Simulation summary

Cd₅S₂Se₂Te in P1, Cm-ordered, unlike-pair fraction 47% / GGA-PBEsol / volume per atom: 22.2 Å3/atom
TlPdF₃ in Pm3̄m / DFT-LDA / DOS within ~0.2 eV of E_F: 0.292 states/eV per atom
Ta3PdPt2 in P4/mmm / MACE-MPA-0 (machine-learned potential) / elastic stiffness c44: 119.5 GPa / ν (Hill average): 0.331 / polycrystalline longitudinal elastic wave velocity v_l: 4.615 km/s / shear sound speed (polycrystalline): 2.318 km/s / Debye temperature derived from elastic moduli: 304.9 K
Hf₃ZrS₈ in R3̄m, fixed Hf₃VS₈ cell / HSE06+D3(BJ) / calculated E_g (direct): 1.221 eV
Ni₇Cu₂ in P6̄2m / BLYP / calculated E_g: 0.00 eV
LiZrIrSi in F4̄3m / MACE-MPA-0+D3(BJ) (machine-learned potential) / B_0: 234 GPa
YCo₃B₂ in P6/mmm / GGA-PBEsol / DOS within ~0.2 eV of E_F: 0.533 states/eV per atom
Ta₂Ga₃ in P1̄ / GGA-PBEsol (remark: doubtful: it relaxed to a cell whose proportions differ from the given one's by over 8%) / formation energy per atom: -0.19 eV/atom
Sc₂Sn in P4/nmm / GGA-PBEsol / calculated E_g: 0.00 eV
LaPdAs in I41md / BEEF-vdW / elastic stiffness c44: 25.33 GPa / ν (Hill average): 0.345 / polycrystalline longitudinal elastic wave velocity v_l: 4.116 km/s / shear sound speed (polycrystalline): 2.001 km/s / Debye temperature derived from elastic moduli: 234.2 K
Ti₄IrNi₃ in R3̄m / PET-OMat-S (machine-learned potential) (remark: without LO-TO splitting) / top zone-centre optical mode: 261 cm-1
Y₂TiN₃ in Cmmm / GGA-PBEsol / calculated E_g: 0.00 eV
NbNi₅ in F4̄3m, under an applied pressure of 6 GPa / r²SCAN / DOS within ~0.2 eV of E_F: 0.689 states/eV per atom
NpPd₂Ge₂ in I4/mmm / optB86b-vdW / DOS within ~0.2 eV of E_F: 1.529 states/eV per atom / spin polarization near E_F: 52.12 % / largest local spin magnetic moment μ_spin: 3.673 μB
Pb₂SnZr₃O₉ in Cmmm / GGA-PBEsol / formation energy per atom: -2.49 eV/atom
Li₂InNiF₈ in Cmmm / GGA-PBEsol / volume per atom: 11.1 Å3/atom
UReB₃ in P6₃/mmc, +1.2% (0001) biaxial strain / HSE / calculated E_g: 0.00 eV
Cr₅Co in Cmmm / MACE-MPA-0 (machine-learned potential) (remark: not the ground state; without LO-TO splitting) / top zone-centre optical mode: 245 cm-1
Ca₃SiO in Imma, -1% [100] uniaxial strain / MS-B86bl / volume per atom: 21.5 Å3/atom [experiment: unstrained Ca3SiO (Pnma): volume = 20.98 Å³/atom (diffraction)]
ZnNi₃S₄ in P4̄3m / GGA-PBEsol / ν (Hill average): 0.298 / polycrystalline longitudinal elastic wave velocity v_l: 4.170 km/s / shear sound speed (polycrystalline): 2.235 km/s / Debye temperature derived from elastic moduli: 296.2 K
Ag₂GeS₃ in Cc / GGA-PBEsol / hole effective mass (harmonic mean over directions): 0.236 m₀
Kr in P63/mmc, at 8 GPa / HSE06+D3 / calculated E_g (direct): 9.307 eV / enthalpy referenced to the face-centred cubic phase: -0.13 meV/atom [experiment: Kr (solid, Fm-3m) at ambient pressure: band gap = 11.6 eV (single crystal)]
In₂Ag₂Sn₃ in I4/mmm / revTPSS (remark: doubtful: it includes the strain energy of another functional's geometry) / formation energy per atom: -0.03 eV/atom
CrBrI₂ in Ama2 / DFT-LDA (remark: not the ground state) / total magnetic moment per atom: 0.75 Bohr magnetons per atom
CoAgBi₆ in R3̄ / AM05 / volume per atom: 26.8 Å3/atom
Cu₄Zr₂Te₅S in Cm, +3% (001) biaxial strain / HSE / calculated E_g: 0.86 eV
La₂GaAl₂Ge in P6̄m2 / HSE / calculated E_g: 0.00 eV
Fe7SnAl4 in P-3m1 / MACE-MPA-0 (machine-learned potential) / elastic stiffness c44: 62.98 GPa / ν (Hill average): 0.299 / polycrystalline longitudinal elastic wave velocity v_l: 6.067 km/s / shear sound speed (polycrystalline): 3.248 km/s / Debye temperature derived from elastic moduli: 460.6 K
Rb₂K₂AgAuAs₂ in Pm, fixed Rb₂K₂AgAuP₂ cell / HSE / calculated E_g: 1.73 eV
MnAl₂TiO₆ in R3 / HSE (remark: not the ground state) / calculated E_g: 3.38 eV
BiAlO3 in Pcca / GGA-PBEsol / volume per atom: 13.2 Å3/atom
ZnNi₅ in P6̄2m / GGA-PBEsol / DOS within ~0.2 eV of E_F: 1.501 states/eV per atom / spin polarization near E_F: -66.68 % / largest local spin magnetic moment μ_spin: 0.402 μB / magnetocrystalline anisotropy per atom (positive favours an easy axis over an easy plane): 0.022 meV/atom / magnetocrystalline anisotropy energy density (positive for an easy axis): 0.334 MJ/m³ / orbital magnetic moment of the most magnetic element: 0.032 μB